Computed values

Within DFT-r2SCAN, Y3AlH (Pm-3m) is found to have a maximum atomic magnetic moment μ_max of 0.21 Bohr magnetons, a saturation magnetisation μ_0M_s of 0.23 T and an absolute DOS spin polarization at EF of 3 %.
Within DFT-r2SCAN, Ba₂H₃I (#164) is found to have a shear modulus of elasticity of 17 GPa and an E of 42 GPa.
ZnBeSiO₄ (#146) was studied in DFT-r2SCAN, where its energy above the lowest-energy combination of other phases equals 1 meV/atom.
Within DFT-r2SCAN, CsAlO₂ (cesium aluminate) (#141) is found to have a volume of 20.2 A^3/atom. Measurements on CsAlO2 (Fd-3m) find a volume of 16.60 Å³/atom (diffraction).
LaBiMgSiO₆ (#4) was studied in DFT-HSE06, where its theoretical direct band gap equals 5.07 eV, its crystallographic density Dx equals 7.40 g/cm3 and its energy above the lowest-energy combination of other phases equals 108 meV/atom.
Within DFT-r2SCAN, KNa₁₁Al₄F₂₄ (#146) is found to have a total magnetic moment per atom of 0.00 μB/atom.
Ga₂Cr₃O₁₂ (#148) was studied in DFT-r2SCAN, where its formation energy equals -1.83 eV per atom.
Within r2SCAN+rVV10, Cs8HgTl4In6 (R3c) is found to have a formation energy of -0.25 eV per atom.
Within DFT-r2SCAN, Nb9Bi (P4/mmm) is found to have a total magnetic moment per atom of 0.00 μB/atom.
Hf3Bi (Pm-3n) was studied in r2SCAN+rVV10, where its volume equals 22.0 A^3/atom.
Within DFT-r2SCAN, La2AcTaNb2O12 (Cc) is found to have a shear modulus of elasticity of 61 GPa and an E of 159 GPa.
Cd₂Hf(CN₂)N₂ (#164) was studied in r2SCAN, without spin-orbit coupling, over all directions, where its CBM effective mass equals 0.41 m0.
Within r2SCAN+rVV10, TaAu₂(010) (#63) is found to have a surface energy per unit area of 1.71 J/m^2.
Sc₂TcCu (#51) was studied in DFT-r2SCAN, where its theoretical VBM–CBM gap equals 0.00 eV.
Within r2SCAN+U, Nb₃V₅O₂₀ (#75) is found to have a theoretical VBM–CBM gap of 1.84 eV.
Within DFT-HSE06, BeB₂S₄ (#7) is found to have a maximum directional lattice thermal conductivity κ_lat at T = 300 K (BTE with HSE06 force constants) of 59.22 W/m·K.